First-principles data

HSE06 predicts that Cd5HgSbSe5 (space group R3) (middle pair) has a theoretical width of the largest electronic gap close to EF of 0.779 eV and a theoretical highest occupied to lowest unoccupied eigenvalue gap of 0.000 eV. Experiment gives Sn3O4 (P21/c) a band gap of 2.46 eV (powder, nanostructure, UV-vis diffuse reflectance). mBJ gives Fe substituting for Sn (3-fold site) in Sn3O4 (space group P21/c) (1 in 12) a theoretical width of the largest electronic gap close to EF of 1.843 eV and a theoretical highest occupied to lowest unoccupied eigenvalue gap of 1.843 eV. HSE12 predicts that a neutral Sn vacancy (V_Sn) in Rb2CdSn (space group Cmcm, orthorhombic) (32-atom cell) (remark: doubtful) has a theoretical width of the largest electronic gap close to EF of 0.346 eV and a net spin magnetic moment per cell of 0.000 μB. AM05 predicts that SnGe5Se3Te3 (space group Cm, monoclinic) has a theoretical width of the largest electronic gap close to EF of 0.265 eV and a theoretical highest occupied to lowest unoccupied eigenvalue gap of 0.265 eV.